Computed values

MgSnS₂ (magnesium tin sulfide) [P3m1] by SevenNet-l3i5 (machine-learned potential) => volume 25.3 Å³/atom
cubic antiperovskite Sr₃PbO by vdW-DF2 => volume 29.5 Å³/atom; vs observed: volume 27.32 Å³/atom (diffraction)